DFT results

crystal & space group & system & method & result & measured \\
\hline
L10 FeNi & P4/mmm & - & PBEsol & lattice constant a 2.483 Å; lattice constant c 3.530 Å; density 8.739 g/cm³; mean distance to the nearest neighbour 2.483 Å; shortest distance between two atoms 2.483 Å & a = 2.533, c = 3.582 Å (tetrataenite, tetraauricupride type, primitive tetragonal cell, Z=1); FeNi (tetrataenite, P4/mmm): density 8.28 g/cm³ \\
titanium oxide TiO$_2$ & I4/m, #87 & substitutional Nb impurity at the Ti site, 1 in 12 & PBEsol & lattice constant a 8.661 Å; lattice constant c 3.798 Å; mean distance from the doped site to its 4 nearest neighbours 1.901 Å; change in volume per atom 0.906 % & - \\
α-Al2O3 & R-3c & - & r2SCAN & lattice constant a 4.756 Å; lattice constant c 12.99 Å & a = 4.758 Å (sapphire) \\
InGaS3 & Cm & - & PBE & lattice constant a 12.96 Å; lattice constant b 3.848 Å; lattice constant c 5.609 Å; density 3.695 g/cm³; mean distance to the nearest neighbour 2.328 Å; β of the conventional cell 115.6 ° & - \\
gallium sulfide GaS & - & substitutional Sb impurity at the S site in a sheet, 1 in 18 & PBE & lattice constant a 3.692 Å; height between the outermost atoms 5.035 Å; mean distance from the doped site to its 3 nearest neighbours 2.587 Å; change in area per atom 2.577 % & - \\
Al4Sb3P & P-43m & Ge substituting for Sb, 1 in 12 & PBE & lattice constant a 6.016 Å; mean distance from the doped site to its 4 nearest neighbours 2.490 Å; change in volume per atom -1.375 % & - \\
MnP-type NiGe & - & - & PBE & lattice constant a 5.393 Å; lattice constant b 3.486 Å; lattice constant c 5.842 Å; density 7.944 g/cm³; mean distance to the nearest neighbour 2.353 Å; shortest distance between two atoms 2.353 Å & a = 5.4, b = 3.45, c = 5.85 Å (powder, X-ray diffraction, on the paper's own axes) \\
ordered MgGa$_{0.5}$Al$_{1.5}$O$_4$ & R$\bar{3}$m, #166 & - & r2SCAN & lattice constant a 5.742 Å; lattice constant c 14.22 Å & - \\